First-principles data

LaY3O6 in Cm; CHGNet 0.3.0 (machine-learned potential) (remark: doubtful: it relaxed to a cell whose proportions differ from the given one's by over 8%); volume: 14.9 Å3/atom
NbH in I4/mmm; PET-MAD-S 1.6 (machine-learned potential); volume: 10.1 Å3/atom
Te in Pm-3m; PBE+D3(BJ); volume: 31.1 Å3/atom; vs observed: Te (P3121): volume 34.00 Å³/atom (diffraction)
Hf4C3N in Pm-3m; DFT-LDA; volume: 11.8 Å3/atom
AlVC<sub>2</sub> in P6<sub>3</sub>mc; PET-OMat-S (machine-learned potential); volume: 11.8 Å3/atom
Ti<sub>3</sub>CN<sub>2</sub> in Immm; PET-OMAD-S (machine-learned potential); volume: 9.5 Å3/atom
alpha-GeTe in R3m; DFT (PBE); volume: 27.9 Å3/atom; vs observed: GeTe (Fm-3m): volume 27.16 Å³/atom (diffraction)
Sb<sub>2</sub>Se<sub>3</sub> in Pnma; PBE+D3(BJ); volume: 26.4 Å3/atom; vs observed: volume 27.09 Å³/atom (diffraction)
Ba2HfZrS6 in P21/c; r2SCAN meta-GGA; volume: 24.8 Å3/atom
Li3Sc in Pm-3m; PET-OMat-S (machine-learned potential); volume: 21.3 Å3/atom
AlInGaAs<sub>3</sub> in Cc; DFT (PBEsol); volume: 24.5 Å3/atom
Zr<sub>2</sub>MoW<sub>3</sub>N<sub>6</sub> in Cm; PET-MAD-S 1.6 (machine-learned potential); volume: 10.8 Å3/atom
quartz (SiO<sub>2</sub>) in P3<sub>1</sub>21; Vashishta (force field); volume: 12.6 Å3/atom; vs observed: volume 12.56 Å³/atom (298 K, diffraction)
RbKSr6 in P-6m2; DFT (PBEsol); volume: 57.0 Å3/atom
CoAs2 in P21/c; DFT (PBEsol); volume: 15.0 Å3/atom; vs observed: volume 15.42 Å³/atom (diffraction)
ordered Sn<sub>0.125</sub>Si<sub>0.375</sub>Ge<sub>0.5</sub> in P-43m; r2SCAN meta-GGA; volume: 23.0 Å3/atom